First-principles data

LuCrO$_{4}$ [I4$_{1}$/amd] by DFT-PBEsol => volume 12.5 Å3/atom [observed: volume 12.71 Å³/atom (diffraction)]
CsKNaI$_{3}$ [C2/m] by DFT-HSE06 (remark: doubtful: it includes the strain energy of another functional's geometry) => mixing enthalpy with respect to P-3m1 CsK$_{2}$I$_{3}$ and P-3m1 CsNa$_{2}$I$_{3}$ 10.03 meV per atom
La$_{2}$Pd$_{5}$Ge$_{2}$ [P4/mmm] by AM05 => density of states within about 0.4 eV of the Fermi energy 0.474 states/eV per atom
HfRh2Co [P4/mmm], neutral Co-on-Hf antisite, 32-atom cell by rMS-RPBEl => density of states within about 0.4 eV of the Fermi energy 0.784 states/eV per atom, spin polarization P close to the Fermi level -23.47 %, net spin magnetization integrated over the cell 22.6 μ_B, maximum local spin moment 2.174 μ_B
GaAlAsSb(1 0 0) surface [Pmm2], 18.8 Å film by WC => ionization potential 4.57 eV
BaIrPdO$_{6}$ [P312] by HSE12s => maximum local spin moment 1.416 μ_B
Mg$_{2}$PdAl(0001) surface [P6$_{3}$/mmc], 4.3 Å film by DFT-PBEsol => surface formation energy 0.91 J/m2
trigonal BaSi$_{2}$ [P-3m1], neutral barium-site vacancy, 27-atom cell by r2SCAN+SOC => density of states within about 0.4 eV of the Fermi energy 0.353 states/eV per atom
Sc$_{2}$AgGa$_{2}$ [C2/m] by MACE-MPA-0 (machine-learned potential) => compression modulus 75 GPa
LiBaPO4 [Cc], Si substituting for P, 1 in 6 by DFT-PBEsol => net spin magnetization integrated over the cell 1 μ_B, maximum local spin moment 0.213 μ_B
NaGeP [R3m], neutral sodium self-interstitial, 48-atom cell, from the pure elements by DFT (LDA) (remark: doubtful: it includes the strain energy of another functional's geometry) => defect formation energy 0.88 eV
TiSiC2 [P3m1], (11-20) surface, 8.1 Å film by DFT-HSE06 => conduction band minimum below the vacuum level 2.92 eV
KTlCl$_{2}$ [R-3m] by DFT-r2SCAN => cell length a 4.484 angstrom, lattice parameter c 22.23 angstrom
RbGaH [C2/m] by DFT-r2SCAN => cell length a 8.299 angstrom, lattice parameter b 4.825 angstrom, lattice parameter c 7.694 angstrom, density ρ 3.604 g cm⁻³, mean separation ⟨d⟩ between rubidium and its 4 closest neighbors 2.872 angstrom
Cu$_{3}$PSe$_{4}$ [Pmn2$_{1}$], phosphorus-site bismuth, 1 in 4 by DFT-HSE06 => theoretical ε(lowest unoccupied) − ε(highest occupied) 0.194 eV
MgRh2Si [Fm-3m], neutral Mg vacancy, 32-atom cell by OFR2 => density of states within about 0.4 eV of the Fermi energy 0.245 states/eV per atom